Calculations on Cu2GaAlO4 (C2/m) with PBE yield a volume of 11 Å^3/atom.
Calculations on tetragonal W₂MoGe₃Si₃ (I4mm) (-2% isotropic strain within the (001) plane) with PET-MAD-S 1.6 (machine-learned potential) yield a volume of 14 Å^3/atom.
With r2SCAN, we obtain for orthorhombic Ge₄SiC₃ (Pmm2) a volume of 14 Å^3/atom.
Experiment gives KCl (Fm-3m) a volume of 30.94 Å³/atom (diffraction). Calculations on hexagonal KCl (P6₃/mmc) with PBE yield a volume of 40 Å^3/atom.